Computed values

formula	symmetry	measured	functional	energy of formation [eV per atom]
Mg5Pd4Pt	P4/mmm, no. 123	-	r²SCAN	-0.75
Mn4ZnInN2	P-6m2, no. 187	-	r²SCAN	-0.35
HfNb2In	P4/mmm, no. 123	-	r²SCAN	-0.09
LiAlP4O12	Pbcn, no. 60	-	r²SCAN	-2.53
Ca3RhGa3Ge2	P-62m, no. 189	-	r²SCAN	-0.66
Y2Pd4ZnGe3	P-4m2	-	r²SCAN	-0.81
K2CaH4	I4/mmm, no. 139	-	r²SCAN	-0.43
Ca2AlRuO6	C2/m, no. 12	-	r²SCAN	-2.61
C14H20O4	P-1	-	r2SCAN+rVV10	-0.31
KLa2TaO6	C2/m, no. 12	-	r²SCAN	-3.35
monoclinic libethenite (basic copper phosphate)	-	Cu2(PO4)(OH) (Pnnm): formation enthalpy = -1384 kJ/mol (powder, 298.15 K, acid-solution calorimetry in 5 N HCl)	r2SCAN+U	-1.57
Ba2AgUO6	C2/m, no. 12	-	r²SCAN	-2.71